{"formula": "RbHgScF₆", "sg": "#149", "xc": "DFT-r2SCAN", "unit-cell parameter a [Å]": 5.905, "mass density [g cm⁻³]": 4.273, "avg. NN distance r_NN [Å]": 2.148, "shortest Rb nearest-neighbour distance [Å]": 2.837, "distance from rubidium to the furthest atom in its first coordination sphere [Å]": 2.837}
{"formula": "Tl₂H₂I₃Br", "sg": "#42", "case": "+1% (001) biaxial strain", "xc": "DFT-PBEsol", "volume per atom [Å^3/atom]": 31.0}
{"formula": "Fr₂CuAgS₃O", "sg": "#8", "xc": "DFT-PBEsol", "remark": "doubtful", "⟨ε_∞⟩": 5.402, "directionally averaged long-wavelength refractive index": 2.324}
{"formula": "beta-Ge₃N₄", "sg": "#176", "case": "[11̄00], [112̄0] shear strain component = +3.6%", "xc": "DFT-PBEsol", "remark": "without LO-TO splitting", "ω_max(Γ) [cm^-1]": 891, "experimental value": "unstrained Ge3N4 (Fd-3m): highest zone-centre phonon = 856 cm⁻¹ (powder, Raman spectroscopy)"}
{"formula": "ZrTiZn2Si4", "sg": "P4mm", "xc": "DFT-PBEsol", "volume per atom [Å^3/atom]": 14.7}
{"formula": "W₂MoAl", "sg": "#131", "xc": "TM", "electronic density of states near the Fermi level (within about 0.2 eV) [states/eV per atom]": 0.426}
{"formula": "Au2ZnSnS4", "sg": "I-42m", "xc": "PBEsol+D3(BJ)", "remark": "without LO-TO splitting", "ω_max(Γ) [cm^-1]": 345}
{"formula": "PbLaS₂F", "sg": "#129", "xc": "PET-MAD-S 1.6 (machine-learned potential)", "remark": "doubtful: the cell is unstable against strain in DFT", "elastic modulus C44 [GPa]": 0.81, "polycrystalline Poisson's ratio ν (Hill average)": 0.410}
{"formula": "Ni₂PdGe", "sg": "#123", "xc": "DFT-HSE06", "enthalpy of formation [eV/atom]": -0.28}
{"formula": "Ru₃Zn", "sg": "#187", "xc": "DFT-HSE06", "electronic density of states near the Fermi level (within about 0.2 eV) [states/eV per atom]": 0.400, "average band velocity magnitude at E_F [10⁵ m/s]": 6.995}
{"formula": "Zr5TiSi4", "sg": "P4/m", "xc": "DFT-r2SCAN", "mass density [g cm⁻³]": 5.619, "avg. NN distance r_NN [Å]": 2.624, "unit-cell parameter a [Å]": 6.988, "c-axis length [Å]": 3.730, "mean bond length between the Ti site and its 4 nearest neighbours [Å]": 2.742}
{"formula": "Sr₃Be₃SbAs₂H₃", "sg": "#146", "xc": "GW (G0W0@r²SCAN)", "computed VBM–CBM gap [eV]": 2.43}
{"formula": "Ca₂TiSnO₆", "sg": "#225", "xc": "MACE-MPA-0 (machine-learned potential)", "volume per atom [Å^3/atom]": 12.6}
{"formula": "TaTe₄", "sg": "#124", "case": "[110], [001] shear strain component = +2.25%", "xc": "DFT-r2SCAN", "strain energy [meV atom⁻¹]": 0.689, "shear stress τ [GPa]": 0.320}
{"formula": "Zn₂SiO₄", "sg": "#121", "case": "under 6 GPa pressure", "xc": "DFT-HSE06", "computed VBM–CBM gap [eV]": 4.79, "experimental value": "Zn2SiO4 (willemite, R-3) at ambient pressure: band gap = 5.4 eV"}
{"formula": "Ag2Ni3As", "sg": "R-3m", "xc": "DFT-r2SCAN", "enthalpy of formation [eV/atom]": 0.00}
{"formula": "Sc₂MgSi₂", "sg": "#127", "case": "in the unit cell of Sc₂AlSi₂", "xc": "HSEsol", "computed VBM–CBM gap [eV]": 0.00}
{"formula": "ZrRhPtAu", "sg": "#47", "xc": "DFT-HSE06", "enthalpy of formation [eV/atom]": -0.93}
{"formula": "HfPdAgSn", "sg": "#216", "case": "in the unit cell of HfPdAgAl", "xc": "PET-OMat-S (machine-learned potential)", "remark": "without LO-TO splitting", "ω_max(Γ) [cm^-1]": 160}
{"formula": "RbK₃N₄F₂", "sg": "#8", "case": "under 5 GPa pressure", "xc": "DFT-r2SCAN", "min. optical phonon freq. at Γ (imag. as negative) [cm^-1]": 83.72}
{"formula": "CmNi₂", "sg": "#227", "xc": "HSEsol", "volume per atom [Å^3/atom]": 14.8}
{"formula": "hexagonal ZnSe", "xc": "HSEsol", "computed VBM–CBM gap [eV]": 2.32, "experimental value": "band gap = 2.83 eV (wurtzite, 300 K)"}
{"formula": "AuF2", "sg": "Cmce", "case": "-1% uniaxial strain along [001]", "xc": "r²SCAN+D3(BJ)", "volume per atom [Å^3/atom]": 15.1}
{"formula": "MgZr₂Rh", "sg": "#99", "case": "under 4.5 GPa pressure", "xc": "DFT-HSE06", "computed VBM–CBM gap [eV]": 0.00}